First-principles data

Crystal & Symmetry & Case & Functional & Remark & Result & measured \\
\hline
hexagonal Sn₄C₂TeSe & P-6m2, hexagonal & - & PBEsol+SOC & - & density of electronic states g(E) within roughly 0.2 eV on either side of the Fermi level 0.401 states/eV per atom & - \\
orthorhombic CrNi₃ & Pmmm, orthorhombic & +0.5% isotropic strain within the (001) plane & r2SCAN meta-GGA & - & mean atomic volume 11 Å³ per atom & - \\
Lu2Pt2In & P4/mbm & - & DFT (PBEsol) & - & ΔHf -1.1 eV/atom & - \\
triclinic C₆H₁₀BrNPbS₂ & P-1, triclinic & - & DFT-LDA & - & calculated lowest direct bandgap 2.995 eV & - \\
rhombohedral Na₄HgP₂ & R-3m, rhombohedral & - & r2SCAN meta-GGA & - & D_calc 3.234 g cm⁻³; average nearest-neighbour interatomic distance 2.688 angstrom; unit cell dimension a 4.970 angstrom; lattice parameter c 25.52 angstrom; mean distance between the mercury site and the 2 closest atoms 2.392 angstrom & a = 5.008 Å (single crystal, single-crystal X-ray diffraction) \\
tetragonal CsBe₄As₃ & P4/mmm, tetragonal & uniaxial strain ε = +3% along [001] & mBEEF & - & mean atomic volume 19 Å³ per atom & - \\
Zn4Cu3 & I4/mmm & - & MS-PBEl & - & density of electronic states g(E) within roughly 0.2 eV on either side of the Fermi level 0.221 states/eV per atom & - \\
monoclinic Ag₂Ta₂Se₅S & Cm, monoclinic & uniaxial strain ε = -1% along [010] & PET-OMAD-S (machine-learned potential) & - & mean atomic volume 20 Å³ per atom & - \\
CuPt-ordered In₂AsSb & - & at 6 gigapascals & r2SCAN meta-GGA & - & calculated energy band gap 0.0 eV & InAs0.50Sb0.50 (alloy, zinc blende, F-43m): band gap 0.11 eV (film, 5 K, magneto-infrared transmission) \\
tetragonal Tl₂CdGeO₄ & I-4, tetragonal & - & MACE-MPA-0 (machine-learned potential) & - & ΔHf -1.3 eV/atom & - \\
hexagonal PtCu₆Pb & P-6m2, hexagonal & - & HSE06 hybrid DFT & doubtful: the k-mesh, or the interpolation on it, may be too coarse & density of electronic states g(E) within roughly 0.2 eV on either side of the Fermi level 0.183 states/eV per atom & - \\
layered perovskite Sr₂RuO₄ & I4/mmm, tetragonal & - & DFT-LDA & - & ΔHf -2.7 eV/atom & - \\
hexagonal W₂MoSe₆ & P-6m2, hexagonal & - & HSE06+D3 & - & calculated energy band gap 1.6 eV & - \\
monoclinic C₇H₈N₄Te & P2₁, monoclinic & - & HSE06+D3 & - & calculated energy band gap 2.4 eV & - \\
Mo2Ag3Co3 & Amm2 & - & PBEsol+DMFT & - & highest long-lived on-site d-electron moment in the paramagnetic (PM) phase 0.380 Bohr magnetons; largest equal-time local magnetic moment of any d shell 1.877 Bohr magnetons; quasiparticle mass renormalization 1.436 & - \\
chalcopyrite CuGaS₂ & - & uniaxial strain ε = -1% along [110] & HSE06 hybrid DFT & - & mean atomic volume 19 Å³ per atom & unstrained CuGaS2 (I-42d): volume 18.75 Å³/atom (diffraction) \\
tetragonal Co₃Al & P4/mmm, tetragonal & - & DFT-LDA & - & density of electronic states g(E) within roughly 0.2 eV on either side of the Fermi level 1.347 states/eV per atom; spin polarisation near the Fermi level -63.83 %; largest single-site spin moment (m_max) 1.528 Bohr magnetons & - \\
tetragonal W₂Mo₅ & I4/mmm, tetragonal & - & DFT (PBEsol) & without LO-TO splitting & highest Γ-point phonon frequency 256 1/cm & - \\
tetragonal MnCu₂Zn & P4/mmm, tetragonal & -1.5% biaxial strain parallel to (001), zero out-of-plane strain & HSE06 hybrid DFT & - & magnetic moment 0.0 μB per atom & - \\
Au2CuZn & P4/mmm & - & HSE06 hybrid DFT & doubtful: it includes the strain energy of another functional's geometry & ΔHf -0.2 eV/atom & - \\
monoclinic InAl₃N₃As & Cm, monoclinic & - & WC & - & mean atomic volume 17 Å³ per atom & - \\
SrHOBr & P63mc & on the lattice of SrHOCl & HSE06 hybrid DFT & - & electron effective mass m* 0.35 m₀ & - \\
rhombohedral NbMo₆ & R-3m, rhombohedral & +1.2% isotropic strain within the (0001) plane & MACE-MPA-0 (machine-learned potential) & - & mean atomic volume 16 Å³ per atom & - \\
TlPbI2Br & Pmmm & at 1.5 GPa & r2SCAN meta-GGA & - & longest Br bond length in the first coordination shell 2.823 angstrom; volumetric change -7.195 % & - \\
tetragonal Ag₅Ni₄ & I4/mmm, tetragonal & - & PET-OMat-S (machine-learned potential) & - & modulus of rigidity (Hill average) 34.69 GPa; E_Hill 94.43 GPa; elastic stiffness c11 143.1 GPa; elastic stiffness c12 92.96 GPa; elastic stiffness c13 104.2 GPa; elastic stiffness c33 130.6 GPa & - \\
tetragonal K₂HgSiSe₄ & I-42m, tetragonal & with the lattice vectors of K₂HgGeSe₄ & HLE16 & - & mh* (harmonic average over directions) 1.931 m₀ & - \\
CaMg5ZnCu & C2/c & - & MACE-MPA-0 (machine-learned potential) & - & shear sound speed (polycrystalline) 2.384 km/s; elastic Debye temperature θD 280.8 K & - \\
hexagonal Ag₂PbSnO₄ & P-6m2, hexagonal & at 12 gigapascals & DFT (PBEsol) & - & mean atomic volume 15 Å³ per atom & - \\
TiO₂(H) & - & - & HSE06 hybrid DFT & - & calculated energy band gap 4.2 eV & TiO2 (anatase, I41/amd): band gap 3.25 eV \\
tetragonal LaCoSi & P4/nmm, tetragonal & - & DFT-LDA & - & mean atomic volume 18 Å³ per atom & - \\
RbAlPH & P63mc & - & DFT (PBEsol) & - & static relative permittivity 9 & - \\
orthorhombic FeCu₂ & Fmmm, orthorhombic & +0.75% isotropic strain within the (001) plane & GAM & not the ground state & density of electronic states g(E) within roughly 0.4 eV on either side of the Fermi level 1.204 states/eV per atom; largest single-site spin moment (m_max) 2.752 Bohr magnetons & - \\